Simulation summary

We ran LDA on the (10-10) surface of 6H-ZnS (P63mc) (11.1 Å film) and found that its electron affinity is 4.62 eV. As measured, ZnS (phase not stated) has an electron affinity of 4 eV. When HfTa3C4 (R-3m) is calculated with PBE, the density of states within about 0.4 eV of the Fermi level is 0.290 states/eV per atom. We ran PBEsol on a (110)-cut slab of Cr<sub>2</sub>Al (approximately 8 Å thick, with Tl on the outermost Al sites) and found that its work function is 4.65 eV. We ran HSE06 on a (101)-cut slab of LiMgN (approximately 12 Å thick) and found that its calculated band gap is 2.12 eV. We ran r²SCAN on Ba₄ScSbTa₂O₁₂ (P4/mmm) (remark: doubtful: it includes the strain energy of another functional's geometry) and found that its energy of mixing from Ba2ScTaO6 and Ba2SbTaO6 in the P4/mmm structure is 13.93 meV/atom. We ran PBEsol on a bromine substitutional on iodine (Br<sub>I</sub>) in Ba<sub>2</sub>AgO<sub>6</sub>I (Fm-3m) (substituted fraction x = 1/4) and found that its lattice constant a is 8.365 Å, its mean distance from the doped site to its 6 nearest neighbours is 1.875 Å and its change in volume per atom is -1.821 %. We ran PBE0@PBE on the (100) facet of polar orthorhombic ZrO<sub>2</sub> (10.6 Å thick film) and found that its electron affinity is 2.32 eV. Experiment gives ZrO2 (phase not stated) an electron affinity of 2.07 eV. When SnGe<sub>3</sub> (P3m1) is calculated with GFN1-xTB (tight binding), the highest zone-centre vibration of the computed cell is 241.7 cm⁻¹. We ran r²SCAN on the (100) facet of In<sub>2</sub>AlNAs<sub>2</sub> (Imm2) (7.7 Å thick film) and found that its ionization potential is 4.99 eV. We ran PBE on a neutral Se vacancy (site 2 of 4) in Cd3ZnSe4 (P3m1) (32-atom cell) and found that its calculated widest gap near the Fermi level is 0.819 eV and its calculated gap between filled and empty levels is 0.819 eV. We ran r²SCAN on Hg2ZnTeS2 (Imm2) and found that its calculated smallest direct gap is 0.184 eV. When LiFeP (P4/nmm) is calculated with PBE, the density of states within about 0.4 eV of the Fermi level is 0.517 states/eV per atom. We ran BLYP+D3 on the (11-20) facet of GaAl<sub>4</sub>Sb<sub>5</sub> (R3m) (6.5 Å thick film) (remark: doubtful: it includes the strain energy of another functional's geometry) and found that its surface energy is 0.74 J/m2. When the (110) facet of rock-salt LiI (6.3 Å thick film) is calculated with LAK (remark: doubtful: it includes the strain energy of another functional's geometry), the surface energy is 0.25 J/m2. When the (100) facet of CrGeTe<sub>2</sub> (Pnnm) (10.2 Å thick film) is calculated with LDA (remark: doubtful: it includes the strain energy of another functional's geometry), the surface energy is 0.59 J/m2. We ran PBE on the (11-20) surface of alpha-Mg3Bi2 (P-3m1) (4.7 Å film) and found that its electron affinity is 3.50 eV. When the (10-10) facet of wurtzite BeO (4.7 Å thick film) is calculated with LDA, the calculated band gap is 6.11 eV. Measurements on bulk BeO (P63mc) find a band gap of 10.6 eV. When the (111) facet of Cu (Fm-3m) (12.6 Å thick film) is calculated with RPBE (remark: doubtful: it includes the strain energy of another functional's geometry), the surface energy is 1.06 J/m2. Experiment gives Cu (Fm-3m) a mean surface energy of 1.67 J/m² (solid-vapour, used for boundary data at 1065 C). We ran PBE on a vanadium substitutional on titanium in Li<sub>4</sub>TiO<sub>4</sub> (Cmcm) (substituted fraction x = 1/4) and found that its substitution energy is 2.32 eV. When Si<sub>4</sub>GeC<sub>3</sub> (P-43m) is calculated with PET-OMAD-S (machine-learned potential), the shear modulus (Hill average) is 104.8 GPa, the Young's modulus (Hill average) is 257.8 GPa, the energy of mixing from SiGe and SiC in the F-43m structure is 367.8 meV/atom, the Poisson's ratio (Hill average) is 0.229, the Vickers hardness (empirical estimate) is 15.83 GPa and the longitudinal speed of sound in a polycrystal is 9.072 km/s. We ran r²SCAN on the (111) facet of vacancy-ordered double perovskite Cs<sub>2</sub>TeI<sub>6</sub> (20.1 Å thick film) and found that its surface energy is 0.07 J/m2. We ran r²SCAN on Ta2NbV3N6 (P-6) (remark: doubtful: it includes the strain energy of another functional's geometry) and found that its formation energy is -1.30 eV/atom. When cubic CaTiO<sub>3</sub> is calculated with rigid-ion Morse (force field), the longitudinal speed of sound in a polycrystal is 8.959 km/s, the transverse speed of sound in a polycrystal is 5.149 km/s and the elastic Debye temperature is 756.7 K. In experiments on CaTiO3 (Pnma), the Debye temperature is 750 K. In experiments on CaTiO3 (perovskite, Pnma), the longitudinal speed of sound is 8.84 km/s (isotropic aggregate) and the transverse speed of sound is 5.07 km/s (isotropic aggregate value). When ScInGaAlS<sub>6</sub> (R3) is calculated with MACE-MPA-0 (machine-learned potential), the elastic constant C44 is 23.67 GPa, the highest zone-centre vibration of the computed cell is 329.1 cm⁻¹ and the energy of mixing from In2GaAlS6 and Sc2GaAlS6 in the R3 structure is 0.585 meV/atom. We ran optB86b-vdW on the (010) surface of Zr2CSi (Pmc21) (15.1 Å film) (remark: doubtful: it includes the strain energy of another functional's geometry) and found that its surface energy is 2.23 J/m2. We ran r2SCAN+rVV10 on a 2D sheet of rhombohedral WS<sub>2</sub> (1 ML) and found that its ionization potential is 5.89 eV. Measurements on WS2 (R3m) find an ionisation energy of 5.74 eV (film, 1 layer). We ran RPBE on the (110) surface of Mg3ZnS4 (P4/mmm) (10.2 Å film) and found that its calculated smallest direct gap is 2.150 eV. We ran MACE-MPA-0 (machine-learned potential) on the (100) surface of HfTiO4 (Pmn21) (5.8 Å film) and found that its surface energy is 0.38 J/m2. We ran PBE on the (11-20) facet of BeGePAs (R3m) (3.8 Å thick film) and found that its mean distance to the nearest neighbour is 2.196 Å, its distance between the film's outermost nuclei is 2.502 Å and its shortest distance between two atoms is 2.161 Å. When a lead substitutional on aluminum (Pb<sub>Al</sub>) (site 1 of 2) in In<sub>2</sub>GaAl<sub>2</sub>Sb<sub>5</sub> (Cm) (substituted fraction x = 1/6) is calculated with PBE, the lattice constant a is 7.916 Å, the lattice constant b is 4.571 Å, the lattice constant c is 18.69 Å, the mean distance from the doped site to its 4 nearest neighbours is 3.000 Å and the change in volume per atom is 2.460 %. When NbW2Mo2 (I4mm) is calculated with PBE, the density of states within about 0.4 eV of the Fermi level is 0.456 states/eV per atom. When YInSi2O7 (C2) is calculated with MACE-MPA-0 (machine-learned potential), the formation energy is -2.89 eV/atom.